{"compound": "cubic CdTe", "space_group": "F-43m", "system": "+3.6% uniaxial strain along [001]", "lab value": "unstrained CdTe (F-43m): band gap 1.56 eV (0 K)", "method": "B3LYP+D3(BJ)", "theoretical energy band gap [eV]": 1.79}
{"compound": "trigonal Zn₄S₂SeTe", "space_group": "P3m1", "system": "P3m1 order with 30% unlike pairs", "method": "GGA-PBE", "theoretical energy band gap [eV]": 0.25}
{"compound": "monoclinic indium gallium nitride (InGa₂N₃)", "space_group": "Cm", "system": "+1.5% biaxial strain in the (001) plane", "method": "GGA-PBEsol", "theoretical energy band gap [eV]": 0.68}
{"compound": "monoclinic ZrO₂", "space_group": "P2₁/c", "system": "at 16 GPa", "lab value": "ZrO2 (P21/c) at ambient pressure: band gap 5.5 eV", "method": "HSE06@PBE", "theoretical energy band gap [eV]": 6.26}
{"compound": "trigonal Mg₄SSe₂Te", "space_group": "P3m1", "method": "PBE0", "theoretical energy band gap [eV]": 3.11}
{"compound": "rutile TiO2", "space_group": "P42/mnm", "system": "+1.5% biaxial strain in the (001) plane", "lab value": "unstrained TiO2 (rutile, P42/mnm): band gap 3.05 eV (298 K)", "method": "r²SCAN", "theoretical energy band gap [eV]": 2.24}
{"compound": "NaH", "space_group": "Fm-3m", "method": "HSE06@PBE", "theoretical energy band gap [eV]": 4.86}
{"compound": "orthorhombic gold bismuth hydride (AuBiH₄)", "space_group": "Cmmm", "system": "at 3 GPa", "method": "optB88-vdW", "theoretical energy band gap [eV]": 0.00}